LiInP (No. 164), (0001) surface plane / r2SCAN / ionization energy: 3.38 eV
KLiLu₂O₄ (No. 164), (0001) surface plane / r2SCAN / ionization energy: 4.37 eV
MoO3 (R-3), (10-11) surface / r2SCAN / ionization energy: 7.91 eV; vs experiment: MoO3 (Pnma): ionisation energy = 9.5 eV
AlSiPN4 (P21/m), (10-1) surface / r2SCAN / ionization energy: 5.51 eV
NaFeS₂ (No. 15), (010) surface plane / r2SCAN / ionization energy: 5.53 eV
Cs₄GaAlBi₄ (No. 11), (110) surface plane / r2SCAN / ionization energy: 3.18 eV
GeS (No. 166), (0001) surface plane / r2SCAN+rVV10 / ionization energy: 4.74 eV; vs experiment: GeS (orthorhombic (GeS-type, Pnma)): ionisation energy = 5.7 eV (photoemission)
SbSiTe₃ (No. 148), (0001) surface plane / r2SCAN+rVV10 / ionization energy: 4.95 eV
Ga₂Te (No. 138), (113) surface plane / r2SCAN / ionization energy: 4.14 eV
alpha-PbO2-type GeO₂, (021) surface plane / r2SCAN / ionization energy: 8.43 eV
Ba₂Hg(BO₃)₂ (No. 60), (010) surface plane / r2SCAN / ionization energy: 5.14 eV
NaMgScTeSe₂ (No. 44), (010) surface plane / r2SCAN / ionization energy: 4.31 eV
Tl₂In₂Ga₂Te₉ (No. 81), (110) surface plane / r2SCAN / ionization energy: 4.95 eV
ordered Ge₀.₅Si₀.₅O₂ (No. 65), (100) surface plane / r2SCAN / ionization energy: 8.02 eV
Ge₂B₂O₇ (No. 12), (100) surface plane / r2SCAN / ionization energy: 8.48 eV
CsMgZnBiSe (No. 20), (010) surface plane / r2SCAN / ionization energy: 2.02 eV
Bi(CO₃)F (No. 38), (010) surface plane / r2SCAN+rVV10 / ionization energy: 6.95 eV
LiScS₂ (No. 166), (0001) surface plane / r2SCAN / ionization energy: 4.41 eV
Ca₂(O₂)F₂ (No. 2), (001) surface plane / r2SCAN+rVV10 / ionization energy: 5.46 eV
Cs₂CdSn (No. 63), (100) surface plane / r2SCAN+rVV10 / ionization energy: 1.70 eV
(ClF₂)(AsF₆) (No. 15), (100) surface plane / r2SCAN+rVV10 / ionization energy: 9.69 eV
Zn2SnSiAs4 (I-42m), (001) surface / r2SCAN+rVV10 / ionization energy: 4.70 eV
Sb₂TeSe₂ (No. 62), (010) surface plane / r2SCAN+rVV10 / ionization energy: 5.17 eV
Ca₂AuP (No. 225), (111) surface plane / r2SCAN / ionization energy: 3.29 eV
SeO₂ (No. 176), (112̄0) surface plane / r2SCAN+rVV10 / ionization energy: 7.73 eV
scheelite-type LuVO₄, (001) surface plane / r2SCAN / ionization energy: 7.74 eV
NaSbTe₂ (No. 166), (101̄4) surface plane / r2SCAN+rVV10 / ionization energy: 4.71 eV
GaSb(BO3)2 (R-3), (10-14) surface / r2SCAN+rVV10 / ionization energy: 6.55 eV
MgBe₄S₅ (No. 82), (120) surface plane / r2SCAN+rVV10 / ionization energy: 6.68 eV
Be18Si5C14 (P-4m2), (001) surface / r2SCAN / ionization energy: 3.39 eV
ordered Hg₀.₅Zn₀.₅Se (No. 33), (210) surface plane / r2SCAN / ionization energy: 5.78 eV
HfTi₅O₁₂ (No. 65), (100) surface plane / r2SCAN / ionization energy: 7.61 eV